DFT results

We ran r2SCAN on the (11$\bar{2}$0) facet of PtPdAgB [R3m, #160] (thickness t = 4.6 Å) and found that its calculated bandgap energy is 0.00 eV. When the (110) facet of Sr$_{2}$PtH$_{6}$ [Cmce, #64] (thickness t = 5.1 Å) is calculated with HSE06, the calculated bandgap energy is 3.43 eV. We ran HSE06+D3(BJ) on Ga$_5$InTeSeS$_4$ [Cm] and found that its calculated bandgap energy is 2.06 eV. When a (100) thin film of BaAuNiSn$_{2}$ (≈9-Å-thick layer with the outermost Sn substituted by Si, indices in the ordered crystal's lattice basis) is calculated with HSE12s, the calculated bandgap energy is 0.00 eV. We ran HISS on the (100) facet of Cd$_{2}$Hg$_{2}$ZnSe$_{5}$ [I$\bar{4}$m2, #119] (thickness t = 8.5 Å) and found that its calculated bandgap energy is 1.96 eV. When the (110) surface of SnSi2Ge3 [Cmc21] (7.9 Å film, hydrogen-capped) is calculated with HSE12s, the calculated bandgap energy is 1.99 eV. We ran HSE12 on the (10$\bar{1}$0) facet of AgSnCl$_{3}$ [R$\bar{3}$, #148] (thickness t = 4.1 Å) and found that its calculated bandgap energy is 4.53 eV. We ran LDA on the (100) surface of AgIBr2 [C2/m] (7.4 Å film) and found that its calculated bandgap energy is 0.55 eV. When the (100) facet of W$_{2}$RuNi [I4/mmm, #139] (thickness t = 7.6 Å) is calculated with PBEsol, the calculated bandgap energy is 0.00 eV. When the (110) facet of Pt$_{2}$Pd$_{3}$Cu [P4/mmm, #123] (thickness t = 3.9 Å) is calculated with HSE06, the calculated bandgap energy is 0.00 eV. We ran r2SCAN+SOC on Hf$_{3}$P [Cmcm, #63] and found that its calculated bandgap energy is 0.00 eV. We ran PBEsol+D3(BJ) on the (100) surface of Pb2AuI7 [P-1] (4.3 Å film) and found that its calculated bandgap energy is 0.75 eV. We ran r2SCAN+rVV10 on the (001) facet of AuBiAs [P2$_{1}$3, #198] (thickness t = 6.6 Å) and found that its calculated bandgap energy is 0.24 eV. When NbPtS$_{2}$Se$_{2}$ [Cm, #8] is calculated with HSE06+D3(BJ), the calculated bandgap energy is 0.00 eV. We ran r2SCAN on the (11$\bar{2}$0) facet of Ta$_{3}$MoGa$_{2}$C$_{2}$ [P3m1, #156] (thickness t = 4.6 Å) and found that its calculated bandgap energy is 0.00 eV. We ran HSE12 on the (001) facet of MgH$_{2}$OCl$_{2}$ [Pnma, #62] (thickness t = 16.9 Å) and found that its calculated bandgap energy is 3.73 eV. When the (010) facet of TaNb$_{3}$Mo [P$\bar{1}$, #2] (thickness t = 10.3 Å) is calculated with optB88-vdW, the calculated bandgap energy is 0.00 eV. When the (100) surface of AlB2PAs2 [Imm2] (8.8 Å film) is calculated with PBEsol, the calculated bandgap energy is 0.59 eV. When the (110) facet of Pd$_{2}$ZnIn [Fm$\bar{3}$m, #225] (thickness t = 8.9 Å) is calculated with HSE06, the calculated bandgap energy is 0.00 eV. We ran HSE06 on the (100) facet of AcZnPO [P4/nmm, #129] (thickness t = 6.1 Å) and found that its calculated bandgap energy is 1.39 eV. We ran PBEsol on the (101) facet of MoCuAl$_{4}$ [P4/mmm, #123] (thickness t = 6.7 Å) and found that its calculated bandgap energy is 0.00 eV. We ran LDA on the (10$\bar{1}$0) facet of MgPb$_{3}$S$_{4}$ [R$\bar{3}$m, #166] (thickness t = 5.8 Å) and found that its calculated bandgap energy is 0.26 eV. We ran HSEsol on the (100) surface of La3Al2Sn2 [Immm] (11.0 Å film) and found that its calculated bandgap energy is 0.00 eV. We ran r2SCAN+D4 on NaO [Immm, #71] and found that its calculated bandgap energy is 2.58 eV. We ran HSE06 on MgZnO2 [Pna21] and found that its calculated bandgap energy is 3.88 eV. In the lab, Mg0.5Zn0.5O (alloy) shows a band gap of 4.5 eV (film). We ran HISS on the (010) surface of ScIn2GaN4 [Cm] (8.0 Å film) and found that its calculated bandgap energy is 0.63 eV. When Na$_{2}$LiRh$_{3}$S$_{6}$ [R$\bar{3}$, #148] is calculated with HSE06, the calculated bandgap energy is 2.14 eV. When the (11$\bar{2}$0) facet of Sc$_{3}$C [R$\bar{3}$m, #166] (thickness t = 6.5 Å) is calculated with HSE06, the calculated bandgap energy is 0.00 eV. We ran HSE06 on the (0001) facet of Sm-type Li (thickness t = 22.3 Å) and found that its calculated bandgap energy is 0.00 eV. Experiment gives bulk Li (R-3m) a band gap of 0 eV (a metal, no gap). We ran r2SCAN on Ba2GeTe4 [P21/m] and found that its calculated bandgap energy is 0.84 eV. When La$_{4}$Y$_{2}$SbP$_{3}$ [Amm2, #38] is calculated with PBEsol, the calculated bandgap energy is 0.00 eV. When GeBi$_{2}$Se$_{4}$ [Cm, #8] is calculated with HSE06, the calculated bandgap energy is 0.49 eV.